Calculated properties

* gamma-TeO2 [P212121, no. 19]: N12 lowest zone-centre optic mode frequency (negative when imaginary) 57.92 cm⁻¹, ε∞ (isotropic average) 4.714, directionally averaged long-wavelength refractive index 2.171 [expt.: TeO2 (alpha, tetragonal paratellurite, P41212): electronic permittivity 5.38 (single crystal, along c, 300 K, FT-IR reflectance); TeO2 (phase not stated): refractive index 2.35 (visible)]